Computed values

TaSnS2 (space group No. 194), (11-20) slab, slab thickness = 6.6 Å / r2SCAN+rVV10 / work function 4.26 eV
CSi3 (space group No. 160) / Tersoff (force field) / volume 14.4 Å³/atom
Ge2RhVTe6 (space group No. 146), 2D sheet, 2L / PBE+D3(BJ) / net moment 0.20 μB/atom
Au2InSn2Sb (space group No. 115), neutral Sn on the Sb site, 24-site supercell, all Δμ = 0 relative to the elemental phases / DFT-PBE (remark: doubtful: it includes the strain energy of another functional's geometry) / defect formation energy -0.30 eV
TaWN2 (space group No. 156), (11-20) slab, slab thickness = 6.1 Å / DFT-PBE / ionization energy 3.88 eV
wurtzite CdO / DFT (LDA) / volume 15.5 Å³/atom; vs experiment: CdO (Fm-3m): volume 12.94 Å³/atom (diffraction)
Mn2AlAs (space group No. 4), (100) slab, slab thickness = 9.4 Å / DFT-PBE / surface energy 1.35 J/m2
corundum-type In2O3 (space group R-3c), (0001) surface, 7.4 Å film / HSE06@PBE / electron affinity 4.67 eV; vs experiment: In2O3 (Ia-3): electron affinity 4.5 eV